When Ti2SiN4 (space group Imma) is calculated with r²SCAN, the average volume per atom is 10.0 Å3/atom. We ran r2SCAN+rVV10 on lanthanum ditelluride (space group P4/nmm) (spin polarisation off) and found that its average volume per atom is 31.8 Å3/atom. As measured, LaTe2 (P4/nmm) has a volume of 31.74 Å³/atom (diffraction). We ran r²SCAN on YGa3Ge (space group P2_1/m) (spin polarisation off) and found that its average volume per atom is 20.2 Å3/atom. We ran r²SCAN on triphosphorus pentanitride (space group P2_1/c) and found that its average volume per atom is 10.9 Å3/atom. Experiment gives P3N5 (Imm2) a volume of 9.25 Å³/atom (diffraction). When Co2PdPt (space group P-6m2) is calculated with r²SCAN, the average volume per atom is 13.2 Å3/atom. We ran r2SCAN+rVV10 on Cu2RuS3 (space group Pca2_1) and found that its average volume per atom is 14.7 Å3/atom. When Cr2ZrO4 (space group I4_1/a) is calculated with r2SCAN+U, the average volume per atom is 10.7 Å3/atom. We ran r2SCAN+rVV10 on AgGeSiTe4 (space group P1) and found that its average volume per atom is 30.1 Å3/atom. When Ru3O4 (space group P2_1/c) is calculated with r²SCAN, the average volume per atom is 10.9 Å3/atom. When CuW2O6 (space group P-1) is calculated with r²SCAN, the average volume per atom is 13.4 Å3/atom. When Cs4AgBiTe (space group R3m) is calculated with r²SCAN, the average volume per atom is 54.5 Å3/atom. We ran r²SCAN on Al3C (space group P1) and found that its average volume per atom is 13.8 Å3/atom. We ran r²SCAN on Pt2WO5 (space group R-3m) and found that its average volume per atom is 15.5 Å3/atom. We ran r2SCAN+rVV10 on Pt2TiSiS6 (space group Cmcm) and found that its average volume per atom is 19.0 Å3/atom. We ran r²SCAN on In2IrO5 (space group C2/c) and found that its average volume per atom is 12.4 Å3/atom. We ran r²SCAN on Co2Rh3Ge3 (space group Pbam) and found that its average volume per atom is 13.4 Å3/atom.